Calculated properties

At the DFT (PBEsol) level, MnAl2Te4 (Fmm2) (-0.8% biaxial strain in the (001) plane) shows an atomic volume of 30 Å^3/atom.
At the DFT (r2SCAN) level, monoclinic WReS4 (tungsten rhenium sulfide) (Cm) shows a density of states N(E) averaged over approximately EF ± 0.2 eV of 0.446 states/eV per atom.
At the DFT (PBE) level, tetragonal AgBr6Cs2Sb (P4/mmm) (at 6 GPa) shows a lattice parameter a of 5.360 Å, a c-axis lattice parameter of 10.78 Å, a mass per unit volume of 5.229 g/cc, a mean nearest-neighbor separation of 2.870 Å and a mean distance between the bromine site and the 2 closest atoms of 2.685 Å.
According to MACE-MPA-0 (machine-learned potential), rhombohedral Zr4Ti2NbN7 (zirconium titanium niobium nitride) (R-3m) ((0001) plane strained biaxially by +0.5%) has an atomic volume of 11 Å^3/atom.
In experiments on Rb2Se (Fm-3m) at ambient pressure, the volume is 42.97 Å³/atom (diffraction). At the DFT (PBEsol) level, cubic Rb2Se (at 1 GPa) shows an atomic volume of 40 Å^3/atom.
As measured, unstrained Se2W (layer-type, P63/mmc) has a band gap of 1.2 eV. According to DFT (LDA), 2H-Se2W (P6_3/mmc) ((0001) plane strained biaxially by -2.4%) has a calculated bandgap energy of 0.9 eV.
At the DFT (PBE) level, HfGeO4 (Cmmm) (remark: doubtful: it includes the strain energy of another functional's geometry) shows an enthalpy of formation of -2.4 eV/atom.
According to rSCAN, HfZrGe2O8 (I-4) has a calculated lowest direct bandgap of 4.558 eV.